Simulation summary

HfMnF6 in Fm-3m, cubic, parallel magnetic moments; HSE06; calculated electronic band gap: 6.01 eV
GaInS3 in Cmc2_1, orthorhombic, ε_biax = -2.4% in the (010) plane; HSE06+D3(BJ); calculated electronic band gap: 3.13 eV; vs lab value: unstrained GaInS3 (P61): band gap 2.73 eV (imaging spectroscopic ellipsometry)